Sc8Te in P-62m, (10-10) surface, 21.7 Å film by r²SCAN+SOC → N(E) within ~0.2 eV of EF 1.144 states/eV per atom
Ta2TiW3Mo10 in Pmmm by PBEsol → N(E) within ~0.4 eV of EF 0.499 states/eV per atom, G_VRH 115.6 GPa, Young's modulus (Voigt–Reuss–Hill average) 303.2 GPa, Γ-point frequency of the computational cell's topmost phonon branch 295.0 cm^-1, Poisson's ratio (Hill) 0.312, speed of sound (longitudinal, polycrystalline) 5.752 km s⁻¹
TaWMo2C4(11-20) surface in P3m1, film thickness 4.4 Å by PBEsol → surface energy 3.69 J m-2
In4Al4As5Sb3 in Cm, neutral Sb-on-In antisite (site 3 of 4), 32-atom cell, from the pure elements by r²SCAN+D4+SOC (remark: doubtful: it includes the strain energy of another functional's geometry) → defect formation enthalpy ΔHf 2.00 eV
CaIrP, (100) film, about 8 Å thick (on the ordered crystal's own axes), with Ba for the outermost Ca by r²SCAN (remark: doubtful) → E_vac − EF 2.99 eV
LaPd2Ga(10-10) surface in R-3m, film thickness 7.6 Å by HSE06 → N(E) within ~0.2 eV of EF 0.509 states/eV per atom
Ba3NiN2O in P4/mmm, neutral barium self-interstitial (Ba_i), vs. pure elements, 28 atoms/cell by HSE06 (remark: doubtful: it includes the strain energy of another functional's geometry) → defect formation enthalpy ΔHf 3.78 eV
TaRhSi in Pnma by r²SCAN → lattice parameter along the a axis 6.381 Å, unit-cell edge length b 3.742 Å, cell length c 7.297 Å [experimental value: a = 6.366, b = 3.747, c = 7.298 Å (diffraction, on the paper's own axes)]
CoPd3 in I4/mmm, (100) surface, 7.6 Å film by HSE06 → N(E) within ~0.2 eV of EF 0.345 states/eV per atom, near-EF spin polarization -40.61 %, largest atomic spin magnetic moment 2.638 μ_B
RbGeVCl6 in P312 by LDA (remark: doubtful: it includes the strain energy of another functional's geometry) → ΔHf -1.56 eV atom⁻¹
ordered ZrPdAgIn0.5Al0.5 in P-4m2, neutral silver-site vacancy (V_Ag), vs. pure elements, 32 atoms/cell by HSE06 (remark: doubtful: it includes the strain energy of another functional's geometry) → defect formation enthalpy ΔHf 0.26 eV
SnAu2F8, mercury-for-gold substitution (Hg_Au) in a sheet, 1 out of 6 by r²SCAN+rVV10 → EA 7.81 eV
MgNi2Cu3(0001) surface in R-3m, film thickness 12.5 Å by HSE06 → computed band gap Eg 0.00 eV
La5NS4(11-20) surface in R-3m, film thickness 7.9 Å by HSE06 (remark: doubtful: it includes the strain energy of another functional's geometry) → surface energy 1.01 J m-2
ordered Mg0.25Cd0.25Zn0.5S in P3m1 by r²SCAN → ΔHf -1.08 eV atom⁻¹
Cs2AgAuF6 in I4/mmm by SevenNet-l3i5+D3(BJ) (machine-learned potential) → single-crystal elastic constant C44 8.00 GPa, Poisson's ratio (Hill) 0.300, speed of sound (longitudinal, polycrystalline) 2.344 km s⁻¹, transverse sound velocity vt of the polycrystalline aggregate 1.253 km s⁻¹, Debye temperature from elastic wave velocities 154.1 K
NbWMn4 in P-3m1, (10-10) surface, 12.2 Å film by r²SCAN (remark: doubtful: the cells may be in different spin or electronic states, so their differences needn't come from the stated change) → E_vac − EF 4.32 eV
LaIr2GeSi in I4mm, (100) surface, 16.5 Å film by vdW-DF3-opt2 (remark: doubtful: it includes the strain energy of another functional's geometry) → surface energy 1.80 J m-2
YCu4Al2 in I4/mmm by HSE06 (remark: doubtful: it includes the strain energy of another functional's geometry) → ΔHf -0.37 eV atom⁻¹
Li6NCl3 in P-3m1, neutral lithium-site vacancy (V_Li) (next to 3 Li and 3 N), 40 atoms/cell by AM05 → computed largest energy gap near the Fermi level 2.296 eV, computed E_LUMO − E_HOMO 0.000 eV
HfTaSi(100) surface in P4/nmm, film thickness 7.6 Å by rev-vdW-DF2 (remark: doubtful: it includes the strain energy of another functional's geometry) → surface energy 2.70 J m-2
FePdSb4(001) surface in P21/c, film thickness 12.8 Å by HSE06 → computed band gap Eg 0.00 eV
Rb2NiCl5(100) surface in I4mm, film thickness 7.0 Å by LDA (remark: doubtful: it includes the strain energy of another functional's geometry) → surface energy 0.20 J m-2
V11Cr(010) surface in Cmmm, film thickness 18.8 Å by HSE06 → N(E) within ~0.2 eV of EF 1.148 states/eV per atom
ScZr4Se8 in R-3m, neutral Zr-on-Se antisite (4-fold site), 26-atom cell by LDA → N(E) within ~0.4 eV of EF 0.507 states/eV per atom
Zn5SSe2Te2 in I-4m2, (100) surface, 4.1 Å film by LDA → EA 3.47 eV
Mg2GeO4 in Fd-3m, C substituting for O, 1 in 32 by HSE06 → lattice parameter along the a axis 8.279 Å, mean distance between the dopant and the closest atom 1.882 Å, volume change per atom 1.140 %
ordered Hf0.5Zr0.5N(001) surface in Pmmn, film thickness 16.3 Å by r²SCAN → computed band gap Eg 0.00 eV
Ti2Ni3Cu in P-3m1 by LDA → volume per atom 11.8 Å3/atom
Ag5Al7 in Pm, neutral carbon in an interstitial position (C_i), Al-rich case, periodic cell with 24 atoms by r²SCAN → defect formation enthalpy ΔHf 1.24 eV
TaW2 in P21/m by PET-OMAD-S (machine-learned potential) → bulk modulus B 252 GPa
La2Pd3AuAs4 in P-4m2, neutral arsenic-site vacancy (V_As) (site 3 of 3), vs. pure elements, 30 atoms/cell by MACE-MPA-0 (machine-learned potential) → defect formation enthalpy ΔHf 1.31 eV